Experimentally, unstrained AlTaO4 (C2/m) has a volume of 11.73 Å³/atom (diffraction). PET-OMat-S (machine-learned potential) gives aluminum tantalate (AlTaO<sub>4</sub>) [Cmc2<sub>1</sub>] (under biaxial strain of -0.75% in the (001) plane) a volume of 12.2 Å³ per atom. MACE-MPA-0 (machine-learned potential) predicts that YLaSi2O7 [C2] has a volume of 14.1 Å³ per atom.